Within PBEsol, Co3Au3Sn2 [R3m] (at 6 GPa) is found to have a net spin moment of 0.47 μ_B/atom.
Within PBEsol, Sr2VSnS6 [P-3m1, No. 164] (at 3 GPa) is found to have a net spin moment of 0.10 μ_B/atom.
Within PBE, Eu2CrMnAs4 [Imm2, No. 44] (remark: doubtful) is found to have a net spin moment of 0.07 μ_B/atom.
MnFeCo6 [Fm-3m, No. 225] was studied in r2SCAN, where its net spin moment equals 2.11 μ_B/atom.
InGa2TiSb4 [Pmm2] was studied in PBEsol, where its net spin moment equals 0.12 μ_B/atom.
Within AM05, pyrophanite (MnTiO3) (-4.5% biaxial strain in the (0001) plane) is found to have a net spin moment of 0.00 μ_B/atom.
Li2TaOsO6 [R3, No. 146] was studied in PBE, where its net spin moment equals 0.27 μ_B/atom.
EuTiO3 [Pm-3m, No. 221] (-1% uniaxial strain along [110]) was studied in PBE, where its net spin moment equals 1.37 μ_B/atom. In experiments on unstrained EuTiO3 (perovskite, slightly tetragonal at low temperature, I4/mcm), the saturation moment per atom is 1.346 μB (powder, SQUID magnetometry).
Mo3VS5Se3 [P3m1, No. 156] was studied in r2SCAN+rVV10, where its net spin moment equals 0.08 μ_B/atom.
Fe2RhCo [Fm-3m, No. 225] was studied in PBEsol, where its net spin moment equals 2.14 μ_B/atom.
MnPtAgPb [P-43m, No. 215] was studied in PBE, where its net spin moment equals 1.07 μ_B/atom.
Mn2AuAl [Pmmm] (+1.5% biaxial strain in the (001) plane, other dimensions held) was studied in PBE, where its net spin moment equals 1.61 μ_B/atom.